## the gas-phase dissociative electron attachment e⁻ + TiCp(OMe) → TiCp⁻ + OCH3
PBE0-D3(BJ)//ωB97X-D3(BJ) results
remark: not checked against measurements; a ground state's spin is unsure
0 K thermochemical threshold energy: 4.50 eV

## interstitial H near the interface of amorphous HfO2 on monolayer MoS2, 5.9 Å into the amorphous HfO2 from interface 2, bonded to 1 O at charge +1, bonded to 2 Hf at charge -1
r²SCAN+rVV10 results
remark: one site in one model; one charge is only metastable; not converged with the cell's size; the same calculation in HSE06 missed its lab check
Et − EV (+1/-1, ML MoS2): 2.86 eV

## epsilon-Ti2N in P42/mnm
r²SCAN+rVV10//rev-vdW-DF2 results
remark: not checked against measurements
E_f: -1.5 eV per atom
lab value: formation enthalpy = -1.373 eV/atom (handbook value quoted as experimental)

## an isolated pair of neutral Br and Pt atoms, lowest electronic state found, relative to the separate atoms
scalar-relativistic r²SCAN results
remark: not checked against measurements
interatomic potential energy U(r) at r = 0.8 Å: 579.5 eV
interatomic potential energy U(r) at r = 0.9 Å: 355.6 eV
interatomic potential energy U(r) at r = 1 Å: 219.8 eV

## HfNF adsorbed on the Hf/N-terminated HfN(100) surface
RPBE//rev-vdW-DF2 results
remark: the same calculation in rev-vdW-DF2 missed its lab check
formation energy relative to Hf(s), HF(g), NH3(g) and H2(g): -1.78 eV

## conversion of adsorbed Ni(C2H5)Cl and adsorbed hydrogen into adsorbed NiCl and adsorbed C2H6 on Ni(111)
harmonic transition-state theory on r²SCAN+rVV10//rev-vdW-DF2 results
remark: the same calculation in rev-vdW-DF2 missed its lab check on barriers; the saddle is only one stage's, and another may be higher; DFT didn't follow the whole path
log10(kf/s⁻¹) at 200 °C, per site at unit coverages: 6.9
log10(kf/s⁻¹) at 300 °C, per site at unit coverages: 8.1
log10(kf/s⁻¹) at 400 °C, per site at unit coverages: 8.9
log10 of the site-normalized backward rate constant in s⁻¹ at unit coverages, 300 °C: 10.1

## SiClI3(ads) → SiClI2(ads) + I(ads) on CoSi(100) with mixed Co/Si termination
rev-vdW-DF2 results
remark: this method missed its lab check
ETS − E(gas-phase reactant): -2.88 eV

## breakup of the gaseous Ag(OH)⁺ ion into a singly charged silver cation and neutral OH
ωB97M-V//ωB97X-D3(BJ) results
remark: not checked against measurements
E_diss at 0 K: 0.91 eV

## amorphous In-Ga-Zn oxide (In:Ga:Zn = 1:3:6), O atom (neighbours Zn at 1.98 Å (which has 4 O), Zn at 1.99 Å (4 O), Zn at 2.03 Å (5 O), In at 2.08 Å (4 O); 1.53 Å from the defect) at an O vacancy (charge +1; the missing O was bonded to 1 In, 1 Ga and 2 Zn; nearest metals Ga at 1.8 Å, In at 2.0 Å, Zn at 2.1 Å, Zn at 2.1 Å and Zn at 3.5 Å)
HSE06 on r²SCAN geometries results
remark: not checked against measurements; a learned potential made the glass; this form is never the stable one in HSE06
contact hyperfine parameter for O-17: -82.0 MHz
principal ¹⁷O HFCC (smallest in magnitude): -70.0 MHz
intermediate-magnitude principal value of the ¹⁷O hyperfine tensor: -71.0 MHz
¹⁷O hyperfine principal value (largest in magnitude): -103 MHz

## Sc2Ir in Fd-3m, r2SCAN-optimized geometry
PBEsol + Boltzmann transport with a constant mean free path results
remark: not checked against measurements
orbital MR (B ⊥ I, Bλ = 100 T nm, three-axis average): 2.6 %
orbital MR (B ⊥ I, Bλ = 1000 T nm, three-axis average): 61 %
orbital magnetoresistance with field parallel to current (average of three axes, B times mean free path = 100 T nm): 1.2 %
orbital magnetoresistance with field parallel to current (average of three axes, B times mean free path = 1000 T nm): 17 %

## aqueous [CoCl3(H2O)3]⁻ ion, distorted octahedral, quartet
ωB97M-V/SMD//B3LYP-D4 with no outer waters results
Co–Cl Wiberg bond index: 0.26
Wiberg bond order between Co and coordinated water: 0.12

## low quartz (SiO2), germanium-nitrogen pair (Ge_Si–N_O), q = +1, point group C1
PBEsol at r²SCAN's lattice results
N-Si bond distance at the defect site: 1.766 Å

## amorphous In-Ga-Zn oxide (In:Ga:Zn = 1:1:2), Ga atom (bonded to 4 O; 3.84 Å from the defect) at interstitial H (charge +1; as a hydroxyl; nearest metals Ga at 2.4 Å, Zn at 2.6 Å, Zn at 2.8 Å, Ga at 2.8 Å and In at 3.0 Å)
LAK on r²SCAN geometries results
remark: such values missed their lab check; a learned potential made the glass; the sign means little, as η is near 1
C_Q(⁷¹Ga): 18.1 MHz

## gaseous GeMe3(Me-amd)⁺, doublet, cation of: (N,N'-dimethylacetamidinato)trimethylgermane
ωB97X-D3(BJ) results
vibrational zero-point energy: 6.591 eV

## Si-Cl cleavage by HF2⁻(aq) in Si(OH)3-Cl, explicit solvation by 3 further H2O, 1 mol dm⁻³ etchant, by an associative mechanism
LC-ωPBE-D3(BJ)/SMD//B3LYP-D4 results
remark: this method missed its lab check; the change with temperature is unreliable
log10(k_Eyring/s⁻¹) per bond at 80 °C with 1 mol/L etchant: 5.7

## c-BN, antimony on the boron site, electrically neutral
r2SCAN results
nearest-neighbor Sb–N distance (3 N atoms): 1.93 Å
longitudinal force constant ΦL(Sb–N) for the 3 N atoms nearest to Sb: 24.5 eV/Å²
d(Sb–N) for the 4th nearest N atom: 2.00 Å
Sb–N stretching force constant for the 4th nearest N atom: 17.1 eV/Å²

## Ti(0001)-supported Ag5 cluster, most stable structure located, not reacted with the substrate
PBEsol results
remark: the same calculation in r2SCAN+rVV10 missed its lab check; the program warned about an electronic state; the slab's magnetism may be an artefact
−E_form per atom of the adsorbed cluster, relative to isolated adatoms (positive = stable): 0.10 eV
E/atom above the bulk metal: -0.29 eV
Eb/n relative to isolated gas-phase atoms (positive = bound): 3.38 eV
energy to split into supported clusters of 3 and 2 atoms: 0.16 eV

## Cu2O(100) with bridging OH at an areal density of 5.6/nm², standing in for copper's native oxide, reaction Ru(tmm)(CO)3 → Ru(tmm)(CO)2* + CO (Ru(tmm)(CO)3 = tricarbonyl(trimethylenemethane)ruthenium) at a full inhibitor layer of butylphosphonic acid (bound by BuPO3H2 + OH* → PC4H10O3* + H2O; 5.6 per nm²), less one molecule per cell,, 1.43 nm² surface unit cell, gas-phase pressure of 10 Pa
transition-state theory on optB88-vdW//r²SCAN+rVV10 results
remark: not checked against measurements; a structure isn't fully relaxed; a surface atom is drawn up, over an unknown barrier; from a constrained structure, not a true saddle; the final products' energy is unknown; the reference layer relaxed to a lower form; with estimated vibrations
log10(net TOF / s⁻¹) at 150 °C, without competing reactions: -40.3
log10(net TOF / s⁻¹) at 250 °C, without competing reactions: -32.8
log10(net TOF / s⁻¹) at 350 °C, without competing reactions: -27.7

## Σ97 (5 5 12)[1-10] symmetric tilt grain boundary in bcc Mo
r²SCAN + Landauer transport results
remark: this method missed its lab check
AR: 0.739 fΩ m²
average electron reflection coefficient: 47.2 %
Landauer conductance per unit area: 0.6390 ×10¹⁵ S/m²

## a free-standing (0001) film of 2 cation layers cut from wurtzite (P63mc) AlN, 2×2 cell, with 1 × (N³⁻ added on the positive face and N³⁻ taken off on the negative face) per 33 Å² cell, faces named by its polarization as cut
r²SCAN+rVV10 results
remark: not checked against measurements; the film left that phase as it relaxed, and what it became depends on the search; the phase may yet survive in DFT
mean M–(μ_3-N) bond distance on the face with positive bound charge: 1.90 Å
average q_Bader of N bound to 3 cations (P+ face): -2.12 e
mean M–(μ_4-N) bond distance on the face with positive bound charge: 1.91 Å
average q_Bader of N bound to 4 cations (P+ face): -2.39 e

## TiAlN2 in I41/amd, vacancy-mediated manganese diffusion, alloy with ordered site occupancy, diffusing atom at a N lattice site, forming a pair with a missing N atom
RPBE on r²SCAN geometries results
remark: not checked against measurements
vacancy–solute binding energy, positive for attraction: 0.70 eV

## interstitial O2 molecule in amorphous In-Ga-Zn oxide (In:Ga:Zn = 2:3:1), site beside a cavity, triplet O2 when q = 0, no metal–O bond at either end
r2SCAN results
remark: a learned potential made the glass; not checked against measurements, and a related check on crystals missed; one site in one model
charge-state transition level (0/2−) under the CBM: 0.19 eV
charge-state transition level (0/−) under the CBM: 0.18 eV
charge-state transition level (−/2−) under the CBM: 0.19 eV

## amorphous HfO2 with 6.7 OH per 100 Å² of surface, p-toluidine adsorbed, A = 1.19 nm² per cell
HSE06-D3(BJ)//r²SCAN+rVV10 results
remark: not checked against measurements; one patch of a glass that a learned potential made
energy of molecular adsorption, with negative values meaning bound: -1.70 eV

## the gas-phase dissociation ZrCl3(StBu) → ZrCl2(StBu) + Cl
PBE0-D3(BJ)//ωB97X-D3(BJ) results
remark: not checked against measurements
BDE at 0 K: 4.97 eV